We ran r²SCAN on PaIr in Cmcm and found that its average volume per atom is 21.6 A^3/atom.

When LaIr3 in R-3m is calculated with r²SCAN, the average volume per atom is 18.5 A^3/atom.

We ran r²SCAN on Ca3Mg3AlSi2 in P-62m and found that its average volume per atom is 23.6 A^3/atom.

We ran r²SCAN on Pb4PtTi3O12 in I4mm and found that its average volume per atom is 12.7 A^3/atom.

We ran r2SCAN+rVV10 on AgCuI2 in P-4m2 and found that its average volume per atom is 30.4 A^3/atom.

We ran r2SCAN+rVV10 on alpha-LiGaO2 in R-3m and found that its average volume per atom is 8.7 A^3/atom. In the lab, LiGaO2 (Pna21) shows a volume of 10.75 Å³/atom (diffraction).

We ran r²SCAN on LaNi2Bi2 in P4/nmm and found that its average volume per atom is 22.1 A^3/atom.

We ran r²SCAN on CsPb5F11 in Cm and found that its average volume per atom is 19.4 A^3/atom.

When Ba2P7Cl in P21/m is calculated with r2SCAN+rVV10, the average volume per atom is 25.2 A^3/atom. As measured, it has a volume of 25.27 Å³/atom (diffraction).

When LaIr2Al2 in P4/nmm is calculated with r²SCAN, the average volume per atom is 18.9 A^3/atom.

When ScPS4 in P-1 is calculated with r2SCAN+rVV10, the average volume per atom is 22.0 A^3/atom.

When Li2PbSn in Fm-3m is calculated with GGA-PBE, the average volume per atom is 21.7 A^3/atom.

When HfP2S6 in Fdd2 is calculated with vdW-DF3-opt2, the average volume per atom is 25.7 A^3/atom.

When ThCu2Sb2 in P-3m1 is calculated with r2SCAN+rVV10, the average volume per atom is 23.2 A^3/atom.

When YAl(BO3)2 in R-3 is calculated with DFT-LDA, the average volume per atom is 9.4 A^3/atom.

We ran r2SCAN+rVV10 on K2SrO2 in P-3m1 and found that its average volume per atom is 19.4 A^3/atom.

When Cu3I2Cl in C2/m is calculated with r2SCAN+rVV10, the average volume per atom is 24.4 A^3/atom.

When NaMgPtSn in F-43m is calculated with r²SCAN, the average volume per atom is 18.3 A^3/atom.

We ran r²SCAN on RbBiRh2O6 in R-3 and found that its average volume per atom is 17.5 A^3/atom.

We ran r²SCAN on BAs in R3m and found that its average volume per atom is 13.7 A^3/atom. In experiments on BAs (F-43m), the volume is 13.63 Å³/atom (diffraction).

When GaAsO4 in P21/c is calculated with r2SCAN+rVV10, the average volume per atom is 9.4 A^3/atom. In the lab, GaAsO4 (P3121) shows a volume of 13.61 Å³/atom (173 K, diffraction).

We ran r²SCAN on Ru2VSi in P4/mmm and found that its average volume per atom is 12.9 A^3/atom.

We ran r²SCAN on SbPO4 in P21/m and found that its average volume per atom is 14.0 A^3/atom.

When LaB4 in P4/mbm is calculated with r²SCAN, the average volume per atom is 11.2 A^3/atom. In the lab, it shows a volume of 11.21 Å³/atom (diffraction).

When BaIrP in P213 is calculated with GGA-PBE, the average volume per atom is 23.2 A^3/atom.

We ran r2SCAN+rVV10 on BaNb2O6 in Pbam and found that its average volume per atom is 13.7 A^3/atom. Experimentally, BaNb2O6 (P21/c) has a volume of 13.86 Å³/atom (diffraction).

We ran r2SCAN+rVV10 on LiScZrTe4 in P3m1 and found that its average volume per atom is 27.6 A^3/atom.

We ran r²SCAN on K2HfF6 in P-3m1 and found that its average volume per atom is 15.6 A^3/atom.

When Ba2NiO3 in Immm is calculated with r2SCAN+U, the average volume per atom is 16.5 A^3/atom.

We ran r2SCAN+rVV10 on InOBr in P4/nmm and found that its average volume per atom is 24.3 A^3/atom.

When CsHgSbSe3 in P21/c is calculated with r2SCAN+rVV10, the average volume per atom is 32.6 A^3/atom.

We ran r²SCAN on LiVO2(OH)2 in P21 and found that its average volume per atom is 13.3 A^3/atom.